HfSiO4 (space group I41/amd), (110) surface, 7.0 Å film
functional: r²SCAN+D3(BJ)-ATM
E<sub>surf</sub>: 1.65 J m⁻²

WSSe (space group Cm), sheet, 1 layer
functional: LDA
remark: doubtful
electron affinity χ: 4.02 eV

PbS (space group P63mc)
functional: PBE
lattice parameter a: 4.141 Å
unit-cell edge length c: 7.604 Å
crystal density: 7.039 g/cm³
average nearest-neighbour interatomic distance: 2.848 Å
minimum nearest-neighbour distance: 2.848 Å
experiment: PbS (cubic, Fm-3m): density = 7500 kg/m³ (299 K)

cubic cesium tin bromide (space group Pm-3m)
functional: PET-OMat-S (machine-learned potential)
volume: 41.1 A^3/atom

rhombohedral Bi2Se3 (space group R-3m), sheet, 2 layers
functional: HSE06@PBE
ionization potential (IP): 5.78 eV

orthorhombic Si<sub>2</sub>N<sub>2</sub>O (disilicon dinitride oxide) (space group Cmc2<sub>1</sub>), (110)-oriented surface, 9.4 Å thick layer
functional: PBE+D2
electron affinity χ: 3.09 eV

PbSiGe2 (space group P3m1)
functional: PBEsol
D(E) averaged from about 0.4 eV below to about 0.4 eV above E<sub>F</sub>: 0.170 states/eV per atom

rhombohedral InAlPAs (space group R3m), zinc at the indium position (Zn<sub>In</sub>), on 1 of 7 sublattice sites
functional: LDA
computed widest gap in the density of states around E<sub>F</sub>: 0.783 eV
computed energy separation between the highest filled and lowest empty states: 0.000 eV

InSb (indium antimonide), thin (110)-oriented layer, ≈9 Å thick, Sb → As substitution at the outermost Sb sites
functional: PBE
ionization potential (IP): 4.73 eV

L12 FeNi<sub>3</sub> (space group Pm-3m), (111)-oriented surface, 8.1 Å thick layer
functional: PBEsol
E<sub>surf</sub>: 2.38 J m⁻²

tetragonal magnesium zinc oxide MgZnO<sub>2</sub> (space group P-4m2)
functional: MACE-MPA-0 (machine-learned potential)
elastic stiffness constant C<sub>44</sub>: 70.34 GPa
ν<sub>H</sub>: 0.337
polycrystalline P-wave velocity: 6.576 km/s
polycrystalline transverse sound velocity: 3.258 km/s
elastic Debye temperature θ<sub>D</sub>: 472.2 K

rhombohedral SnSSe (space group R3m), neutral antisite sulfur on the tin sublattice (S<sub>Sn</sub>) (site 1 of 2), simulation box of 24 atoms
functional: PBEsol
average outward breathing displacement of the defect's nearest neighbours: -0.098 Å
maximum atomic displacement in the host lattice: 0.153 Å

rhombohedral intermetallic CoRu (space group R-3m)
functional: LDA
magnetic moment: 0.00 μ_B/atom

CuAl2-type AgIn<sub>2</sub>
functional: PBE
volume: 23.4 A^3/atom
experiment: volume = 22.17 Å³/atom (diffraction)

trigonal intermetallic AuAg<sub>2</sub> (space group P-3m1), (10-11)-oriented surface, 12.0 Å thick layer
functional: PET-OMat-S (machine-learned potential)
E<sub>surf</sub>: 0.68 J m⁻²

rhombohedral zinc indium aluminum oxide ZnInAlO<sub>4</sub> (space group R3m), (11-20)-oriented surface, 8.2 Å thick layer
functional: r²SCAN+D3(BJ)
electron affinity χ: 3.95 eV